Computed values

Compound  Symmetry  Case  Functional  Remark  Calculated band gap [eV]  measured
paramelaconite (Cu4O3)  -  -  BEEF-vdW  -  0.09  Cu4O3 (I41/amd): band gap = 1.5 eV (film, optical absorption)
β-CdTeO3  Pnma  on the r2SCAN structure  B3LYP  -  4.24  CdTeO3 (phase not stated): band gap = 3.9 eV (direct)
B6La  Pm-3m, cubic  -  HSE06 hybrid DFT  -  0.00  -
P2Pd3S8  P-3m1, trigonal  -  B3LYP  -  3.03  band gap = 2.12 eV
B11Li6O22Rb5  C2, monoclinic  on the r2SCAN structure  HSE06 hybrid DFT  -  6.11  -
alpha-Al2O3  -  on the r2SCAN structure  G0W0@r2SCAN  -  9.72  band gap = 8.8 eV (α (sapphire))
O11Pb2Se2V2  P-1, triclinic  -  SCAN  -  2.68  O11Pb2Se2V2 (triclinic): band gap = 2.39 eV
InF3  R-3c  on the r2SCAN structure  B3LYP  -  6.61  band gap = 8.2 eV
marcasite-type RuP2  Pnnm  -  HSE06 hybrid DFT  -  1.06  optical gap = 0.8 eV (single crystal, 298 K, contains 0.85 wt% Sn from flux, optical absorption edge)
Cs2Ge3S8Zn  P21/c, monoclinic  on the r2SCAN+rVV10 structure  DD-RSH-CAM with r2SCAN's spin-orbit coupling  it relaxed far from the starting structure  4.23  Cs2Ge3S8Zn (phase not stated): band gap = 3.32 eV
BiPS4  Ibca  on the r2SCAN+rVV10 structure  an optimally tuned hybrid with spin-orbit coupling  -  2.09  -
FeGa3  P42/mnm, tetragonal  on the r2SCAN structure  HSE06 hybrid DFT  -  0.97  -